{"compound": "orthorhombic Be4BaO5", "space_group": "Pmn21", "method": "r2SCAN meta-GGA", "theoretical minimum direct band gap [eV]": 4.12}
{"compound": "orthorhombic SnInRbI6", "space_group": "Imma", "method": "HSE06 hybrid DFT", "theoretical minimum direct band gap [eV]": 1.58}
{"compound": "orthorhombic HgIBr", "space_group": "Pmc21", "lab value": "HgIBr (alloy, Cmc21): band gap 2.7 eV (approximate absorption edge from UV-vis diffuse reflectance)", "method": "r2SCAN+rVV10", "theoretical minimum direct band gap [eV]": 2.41}
{"compound": "orthorhombic TaCuCs2S4", "space_group": "Fddd", "method": "HSEsol", "theoretical minimum direct band gap [eV]": 3.69, "theoretical band gap with SOC [eV]": 3.31, "mass density [g/cm^3]": 4.38, "energy relative to competing phases [meV atom⁻¹]": -19}
{"compound": "monoclinic CuSe2Br", "space_group": "P21/c", "method": "HSEsol", "theoretical minimum direct band gap [eV]": 2.02, "mass density [g/cm^3]": 4.95, "energy relative to competing phases [meV atom⁻¹]": -17}
{"compound": "MgAl3TiN5", "space_group": "R3m", "method": "HSE06 hybrid DFT", "theoretical minimum direct band gap [eV]": 2.84, "mass density [g/cm^3]": 3.64, "energy relative to competing phases [meV atom⁻¹]": 58}
{"compound": "monoclinic BiKClF6", "space_group": "Cm", "method": "HSE06 hybrid DFT", "theoretical minimum direct band gap [eV]": 2.73}
{"compound": "CsCl-type RbBr", "space_group": "Pm-3m", "lab value": "RbBr (NaCl structure, Fm-3m): band gap 7.2 eV", "method": "HSE06 hybrid DFT", "theoretical minimum direct band gap [eV]": 5.57}
{"compound": "ThHf2Te6", "space_group": "P-31m", "method": "HSE06 hybrid DFT", "theoretical minimum direct band gap [eV]": 1.51}
{"compound": "monoclinic Hg3Cs2I8", "space_group": "Cm", "method": "HSE06 hybrid DFT", "theoretical minimum direct band gap [eV]": 2.61}
{"compound": "tetragonal GaLi2NaP2", "space_group": "P-4m2", "method": "HSE06 hybrid DFT", "theoretical minimum direct band gap [eV]": 1.61}
{"compound": "OsP4", "space_group": "P21/c", "lab value": "OsP4 (h, triclinic, P-1): band gap 0.6 eV (powder, 450 to 500 K, thermal gap, twice the resistivity activation energy, resistivity vs temperature)", "method": "HSE06 hybrid DFT", "theoretical minimum direct band gap [eV]": 2.16}
{"compound": "Sillén X1 phase BiBaO2Br", "method": "HSE06 hybrid DFT", "theoretical minimum direct band gap [eV]": 4.33, "theoretical band gap with SOC [eV]": 3.96}
{"compound": "SrLuO(PO4)", "space_group": "C2/c", "method": "HSE06 hybrid DFT", "theoretical minimum direct band gap [eV]": 5.19}
{"compound": "monoclinic Mo2Gd5O12", "space_group": "C2/m", "method": "DFT (PBE)", "theoretical minimum direct band gap [eV]": 0.16}
{"compound": "Hg3WO6", "space_group": "R-3", "method": "r2SCAN meta-GGA", "theoretical minimum direct band gap [eV]": 2.79}